Compound  Space group  Case  measured  Method  Calculated bandgap energy [eV]
orthorhombic GeO2Zn  Pmma  -  -  HSE06 hybrid DFT  0.98
hexagonal CoCuS2  P-6m2  -  -  DFT (PBE)  0.00
trigonal In2SSe2  P-3m1  -2% biaxial strain in the (0001) plane  -  PBE+D3(BJ)  0.00
B2NP  R3m  +0.8% biaxial strain in the (11-20) plane  -  r2SCAN meta-GGA  0.28
Sr3HfTi2O9  P4/mmm  -  -  TPSS  1.98
Ti2NI  P-6m2  -  -  WC  0.00
rhombohedral AlO3Y  R-3c  -0.5% biaxial strain in the (0001) plane  -  HSE06@PBE  7.07
hexagonal BaF2  P-62m  -  BaF2 (Fm-3m): band gap = 10.5 eV  HSE06@PBE  8.59
monoclinic Ge2Ni2Pd3SiV  Pm  -1.2% biaxial strain in the (001) plane  -  revPBE  0.00
rhombohedral S4SeZn5  R3m  +2% uniaxial strain along [0001], other dimensions held  -  DFT (PBEsol)  1.40
orthorhombic FPSe2  Amm2  -  -  DFT (PBE)  0.00
K2CdF2Br2  P4/mmm  -  -  LDA (VWN)  2.71
monoclinic Ge2Ni3Zn3  Pm  +1.5% biaxial strain in the (001) plane  -  DFT (PBE)  0.00
trigonal Al2Ge2KO8Rb  P3  +2% biaxial strain in the (0001) plane  -  HSE06 hybrid DFT  5.24
Au2Ag  P63/mmc  -  -  WC  0.00
hexagonal Ga2SeTe  P-6m2  P-6m2 order with 30% unlike pairs  GaTe0.5Se0.5 (alloy, monoclinic, C2/m): band gap = 1.8 eV (nanostructure, photoluminescence)  HSE06@PBE  0.75
rhombohedral GeSeSnTe  R3m  +0.5% biaxial strain in the (11-20) plane  -  PBE0@PBE  1.08
Pt3PdGe4  Pm  +1% uniaxial strain along [010]  -  DFT (PBE)  0.00
hexagonal MoSe4V  P-6m2  on the lattice of NbMoSe4  -  DFT (PBE)  0.00
cubic FNSn  F-43m  -  -  HSE06 hybrid DFT  1.29
cubic O6PbSrTiZr  F-43m  -  -  DFT (PBEsol)  2.49
monoclinic MgO3Si  Cm  at 2.5 GPa  MgO3Si (enstatite, Pbca) at ambient pressure: band gap = 8.8 eV (300 K, normal-incidence specular reflectance)  r2SCAN meta-GGA  2.52
trigonal BaCCd2Se  P3m1  -  -  r2SCAN meta-GGA  0.22
tetragonal Ag2BaO2  I41/amd  +0.5% biaxial strain in the (110) plane  -  DFT (PBEsol)  1.79